First-principles data

PBE+D3 predicts that 1:2 ordered perovskite Nb2MgBa3O9 has a formation enthalpy of -3.0 eV/atom. r²SCAN+D4 predicts that hexagonal La2O2S has a unit-cell parameter a of 4.048 Å and a cell length c of 6.942 Å. As measured, La2O2S (P-3m1) has a = 4.04, c = 6.89 Å (Ce2O2S type). r2SCAN meta-GGA predicts that tetragonal ADA (NH6AsO4) has a high-frequency dielectric constant of 2.47. PBEsol with Hubbard-I f levels predicts that hexagonal Ga3SmK3B12S12I (No. 182) (r2SCAN-optimized structure) has a theoretical electronic band gap of 1.7 eV. In experiments on it, the optical gap is 2.35 eV (diffuse reflectance). BEEF-vdW gives monoclinic WCaSr2O6 a unit-cell parameter a of 5.825 Å, a cell parameter along the b axis of 5.947 Å, a cell length c of 10.148 Å and a beta of 125.23 °. Experiment gives it a = 5.77, b = 5.854 Å (powder X-ray diffraction, on the paper's own axes). BEEF-vdW predicts that AlVTe2O8 (P21/c) has a unit-cell parameter a of 8.419 Å, a cell parameter along the b axis of 4.898 Å, a cell length c of 17.930 Å and a beta of 112.31 °. When it is measured, a = 7.935 Å (298 K, X-ray diffraction, on the paper's own axes). PBE+D3 predicts that rhombohedral Sn2Na3ClF6 (No. 167) has a V/N of 17 Å^3/atom. BLYP gives rock-salt SrO a C33 of 149 GPa, a C44 of 55.3 GPa and a C66 of 55.3 GPa. Measurements on it find a C44 of 59 GPa (cubic, single crystal, 300 K). revPBE+D3 gives triclinic RuP4 a V/N of 15 Å^3/atom. Experimentally, RuP4 (P-1) has a volume of 15.44 Å³/atom (diffraction). DFT-LDA predicts that shandite-type Sn2Co3S2 has a unit-cell parameter a of 5.242 Å and a cell length c of 12.853 Å. In experiments on it, a = 5.359, c = 13.115 Å (rhombohedral shandite-type, 10 K, hexagonal setting, neutron powder diffraction). B3LYP gives monoclinic Li2MoO6Te (No. 14) (r2SCAN-optimized structure) a theoretical electronic band gap of 4.6 eV. RPBE predicts that skutterudite CoSb3 has an orientation-averaged shear modulus G of 55.2 GPa, an effective isotropic Young modulus Y of 134 GPa, a ν_iso of 0.215, a C11 of 170 GPa, a C12 of 32.6 GPa and a C13 of 32.6 GPa. As measured, CoSb3 (Im-3) has a shear modulus of 61 GPa (skutterudite, 298 K, 99% dense), a Young's modulus of 148 GPa (ultrasound and nanoindentation) and a Poisson's ratio of 0.2 (skutterudite, 298 K, 99% dense). HSE06 hybrid DFT gives tetragonal Ta2MgO6 (No. 136) a V/N of 11 Å^3/atom. Experiment gives Ta2MgO6 (P42/mnm) a volume of 11.38 Å³/atom (diffraction). PBEsol, Reuss's bound at 300 K, on the crystal relaxed again in that gives hexagonal SnMn3 (No. 194) an incompressibility of 125 GPa. In the lab, it shows a bulk modulus of 64.5 GPa (hexagonal kagome, antiferromagnetic, single crystal, 300 K, resonant ultrasound spectroscopy). PBE+U predicts that LiMgVO4 (Cmcm) has a high-frequency dielectric constant of 3.57. RPBE predicts that chalcopyrite SnCdAs2 has a formation enthalpy of -0.1 eV/atom. In experiments on it, the formation enthalpy is -60.7 kJ/mol. vdW-DF3-opt2 predicts that tetragonal Ti2Na2As2O (No. 139) has a V/N of 18 Å^3/atom. DFT (PBE) gives Bi2Ga4O9 (Pbam) a C33 of 190 GPa, a C44 of 58.3 GPa and a C66 of 66.3 GPa. LAK predicts that monoclinic Pb5S2I6 (No. 12) has a unit-cell parameter a of 15.063 Å, a cell parameter along the b axis of 4.592 Å, a cell length c of 15.139 Å and a beta of 98.67 °. Experimentally, it has a = 14.338, b = 4.437, c = 14.552 Å (single crystal, single-crystal X-ray diffraction, on the paper's own axes). B3LYP predicts that orthorhombic ScSI (No. 59) (remark: it relaxed far from the starting structure) has a formation enthalpy of -1.9 eV/atom. rev-vdW-DF2 predicts that γ-AlTi (No. 123) has a V/N of 16 Å^3/atom. MS2 gives hcp Ru (P63/mmc) a compressional wave velocity v_p of 7.15 km/s, a shear-wave speed of 4.17 km/s and a Debye temperature of 580 K. When it is measured, the longitudinal speed of sound is 6530 m/s (hcp, 293 K), the transverse speed of sound is 3740 m/s (hcp) and the Debye temperature is 600 K (hexagonal). optB86b-vdW predicts that CsCl-type AlRu has an incompressibility of 213 GPa. In experiments on it, the bulk modulus is 208 GPa (polycrystal, experimental column of Table 8). r²SCAN+U gives calcite-type FeBO3 (No. 167) (remark: with HSE06's ε∞) a maximum phonon frequency at Γ with the non-analytical term correction of 1377 cm⁻¹.